At the rev-vdW-DF2 level, Rb₃TaSe₂Po₂ (Fmm2, no. 42) shows an orientationally averaged effective hole mass (harmonic average) of 0.789 m0. According to PBEsol, TiPdNiSn (F4̄3m, no. 216) (remark: without LO-TO splitting) has a highest phonon wavenumber at q = 0 (without LO–TO splitting) of 194 cm-1. According to OFR2, Ba-I has a D(E) averaged from about 0.2 eV below to about 0.2 eV above E_F of 1.310 states/eV per atom and a mean Fermi speed of 3.752 10⁵ m/s. At the HSE06+D3 level, S (Cmme) (at 2 GPa) shows a calculated energy band gap of 1.52 eV. In experiments on S (orthorhombic, Fddd) at ambient pressure, the band gap is 2.6 eV. According to HSE06+D3, SiSSe (Ima2, no. 46) has a calculated energy band gap of 3.48 eV. According to PBEsol, CsScSe2 (R-3m) has an elastic constant C13 of 25.46 GPa, an elastic constant C33 of 91.25 GPa, an elastic constant C44 of 27.55 GPa, a VRH Poisson's ratio of 0.249, a polycrystalline P-wave velocity of 3.936 km/s and a polycrystalline shear wave velocity of 2.276 km/s. At the HISS level, Ba₂ZrMnO₆ (Fm3̄m, no. 225) (remark: not the ground state) shows a magnetic moment per atom of 0.30 μ_B/atom. At the r²SCAN+rVV10 level, Cs₂MgPbTe₄ (I4̄2m, no. 121) shows a volume of 39.1 Å³ per atom. At the evGW@r²SCAN level, TiIrMgAl (F-43m) (on the lattice of TiIrZnAl) shows a calculated energy band gap of 1.48 eV. At the HSE06 level, Al8CoPtNi2 (C2/m) shows a D(E) averaged from about 0.4 eV below to about 0.4 eV above E_F of 0.233 states/eV per atom and a highest zone-center phonon frequency of the computed cell of 381.2 cm-1. According to GAM, ordered YSi₀.₇₅Ge₀.₂₅ (Cm, no. 8) has a volume of 20.9 Å³ per atom. According to HSE06, AlB2-type ZrB₂ (strained +4.5% in shear between [0001] and [11̄00]) has a D(E) averaged from about 0.2 eV below to about 0.2 eV above E_F of 0.084 states/eV per atom, a strain energy of 17.75 meV per atom and a shear stress of 12.41 GPa. According to HISS, La₄Ti₃O₁₂ (R3̄, no. 148) ((112̄0) plane strained biaxially by +2.4%, remaining dimensions unchanged) has a calculated energy band gap of 5.27 eV. Experiment gives unstrained La4Ti3O12 (R-3) a band gap of 3.95 eV (powder, diffuse reflectance onset). According to HSE06, ordered Mo₀.₅W₀.₅Au₄ (Cmmm, no. 65) has an E_f of 0.19 eV/atom. According to PBEsol, NaAgF₂ (R3̄m, no. 166) has a m_e* of 0.93 m0. At the PBEsol level, CuWSe₄ (P2/c, no. 13) (remark: doubtful) shows a lattice angle β of the conventional cell of 92.58 °. According to rVV10, ordered PtBr₀.₅Cl₂.₅I (Cm, no. 8) has a Hill shear modulus of 10.18 GPa, a Young's modulus E in the Hill approximation of 27.56 GPa, a highest zone-center phonon frequency of the computed cell of 303.5 cm-1, an enthalpy of mixing ΔH_mix from the C2/m end members PtCl₃I and PtBr₃I of -5.07 meV per atom and a VRH Poisson's ratio of 0.354. At the HSE06 level, Cd3Mg2Se5 (R3m) (+2.4% shear strain between [1-100] and [11-20]) shows a mean nearest-neighbor separation of 2.612 Å, a shortest center-to-vertex distance in the Mg coordination polyhedron of 2.576 Å and a longest center-to-vertex distance in the Mg coordination polyhedron of 2.613 Å. According to r²SCAN, ordered ZrNbAl₀.₇₅Ga₀.₂₅ (Amm2, no. 38) has a volume of 19.3 Å³ per atom. At the LDA level, ScAlPAs (R3m, no. 160) (biaxially strained by -1% in the (112̄0) plane) shows a volume of 23.3 Å³ per atom. At the LDA level, Zn₂Al₂S₂Se₃ (P3̄m1, no. 164) shows an elastic constant C33 of 56.28 GPa, an elastic constant C44 of 12.54 GPa and a VRH Poisson's ratio of 0.275. At the HISS level, Rh₃PtGa₂ (P2/m, no. 10) shows a calculated energy band gap of 0.00 eV. At the LDA (VWN) level, Sc₂IrNi₃ (R3̄m, no. 166) shows a D(E) averaged from about 0.2 eV below to about 0.2 eV above E_F of 0.957 states/eV per atom. According to HSE06, RhIn₂ (Cmc2₁, no. 36) has a θ_D^el of 243.6 K.